orthorhombic Al3BN4 in Cmc2_1 by PBE+D3(BJ) -> V/N 9.2 A^3/atom
rhombohedral Co3PdSb8 in R-3 by PBE -> V/N 21.2 A^3/atom
orthorhombic ordered Ta0.5Nb0.5P in Imm2 by PW91 -> V/N 16.0 A^3/atom
cubic Rh (metallic rhodium) in Fm-3m by vdW-DF-cx -> V/N 13.6 A^3/atom; vs experimental value: volume = 13.75 Å³/atom (diffraction)
trigonal LaLuO3 (lanthanum lutetium oxide) in P3m1 by PBE -> V/N 14.9 A^3/atom
Pb3Zr2O7 in I4/mmm, at 12 GPa by revPBE -> V/N 14.5 A^3/atom
monoclinic ordered Sn0.125Si0.875 in Pm, biaxially strained by -0.75% in the (100) plane by PET-OMat-S (machine-learned potential) -> V/N 21.8 A^3/atom
bixbyite gadolinium(III) oxide by PBEsol -> V/N 15.4 A^3/atom; vs experimental value: volume = 15.80 Å³/atom (293 K, diffraction)